GGA-PBE gives GaAlP2 (space group Cm) (-1.5% uniaxial strain along [010]) a longest distance from Al to its first shell of neighbours of 2.381 Å and a mean transverse strain of 0.347 %.

GGA-PBEsol gives a sheet of CoFePBr (on the lattice of MnFePBr) (remark: doubtful) a mean distance to the nearest neighbour of 2.282 Å.

PBE+D4 predicts that ordered K0.5Li0.5Te (space group P6_3/mmc, #194) (P = 2 GPa) has a lowest optical phonon at the zone centre (negative if imaginary) of -44.68 cm⁻¹.

r²SCAN predicts that ordered AlP0.5As0.5 (space group R-3m, #166) has a lowest optical phonon at the zone centre (negative if imaginary) of 130.0 cm⁻¹.

MACE-MPA-0 (machine-learned potential) gives hexagonal close-packed aluminum (remark: without LO-TO splitting) a highest zone-center phonon frequency of 234 cm-1.

non-SCC DFTB (tight binding) predicts that beta-Si3N4 (space group P63/m) (-1.6% biaxial strain in the (10-10) plane) has a volume of 10.3 Å³/atom. Experiment gives unstrained Si3N4 (P63/m) a volume of 10.39 Å³/atom (150 K, diffraction).

GGA-PBEsol gives GaAlO3 (space group R-3c, #167) a calculated band gap of 2.99 eV. Experiment gives GaAlO3 (alloy, R-3c) a band gap of 6.45 eV (film, XPS energy-loss onset).

PET-MAD-S 1.6 (machine-learned potential) predicts that BaPt2 (space group Fd-3m, #227) has a bulk modulus of 111 GPa.